Calculated properties

Compound  Space group  System  Method  Remark  Result  measured
Sm-type Li  -  -  DFT (PBEsol)  -  resistivity ρ at 300 K 10.2 micro-ohm cm  Li (bcc, Im-3m): resistivity 9.28 μΩ cm (293 K)
tetragonal PbTiO3  P4mm  -1.6% biaxial strain in the (001) plane  DFT (PBEsol)  without LO-TO splitting  ω_max(Γ) 725 1/cm  unstrained PbTiO3 (tetragonal perovskite, P4mm): highest zone-centre phonon 626.8 cm⁻¹ (ceramic, 300 K, unpolarised Raman)
MgGeN2  R-3m, rhombohedral  -  PET-MAD-S 1.6 (machine-learned potential)  -  elastic stiffness coefficient c44 141.8 GPa; Poisson's ratio νH in the Hill approximation 0.202; polycrystalline longitudinal elastic wave velocity vl 8.652 km/s; polycrystalline transverse sound velocity 5.288 km/s; Debye temperature from elastic constants 825.0 K  -
Nb-Mo compound Nb2Mo  P-3m1, trigonal  -  PET-MAD-S 1.6 (machine-learned potential)  -  E_f -0.04 eV per atom  -
W-Ta-Pt compound WTa2Pt  P4/mmm, tetragonal  -  DFT (PBEsol)  -  density of states within about 0.2 eV of the Fermi energy 0.773 states/eV per atom; mean Fermi speed 4.017 10⁵ m/s; modulus of rigidity (Hill average) 86.19 GPa; aggregate Young's modulus Y (VRH) 233.2 GPa; elastic stiffness coefficient c11 379.8 GPa; elastic stiffness coefficient c12 169.3 GPa  -
InSn3  I4/mmm  -  PET-OMat-S (machine-learned potential)  -  average volume per atom 27.8 Å^3/atom  -
ordered Si0.5Ge0.5  Pmma, orthorhombic  -0.5% biaxial strain parallel to (001)  GW (G₀W₀@PBE)  -  calculated Eg (direct) 1.092 eV  -
potassium yttrium selenide KYSe2  R-3m, rhombohedral  -  DFT (r2SCAN)  -  conduction-band effective mass 0.55 m_0  -
TiSiC2  P-4m2  -2.4% biaxial strain in the (110) plane  DFT (PBEsol)  -  out-of-plane strain normal to (110) 3.170 %  -
Pt2Cu  P-3m1  -  DFT (r2SCAN)  -  E_f -0.12 eV per atom  -
lonsdaleite Si  -  -  DFT (PBEsol)  -  modulus of rigidity (Hill average) 60.44 GPa; aggregate Young's modulus Y (VRH) 149.3 GPa; elastic stiffness coefficient c11 185.1 GPa; elastic stiffness coefficient c12 54.59 GPa; elastic stiffness coefficient c13 38.77 GPa  Si (Fd-3m): shear modulus 63.7 GPa (300 K, sqrt(C44(C11-C12)/2) from single-crystal constants), Young's modulus 161 GPa (polycrystal)
sphalerite ZnSe  -  -  rev-vdW-DF2  -  average volume per atom 23.5 Å^3/atom  volume 22.76 Å³/atom (diffraction)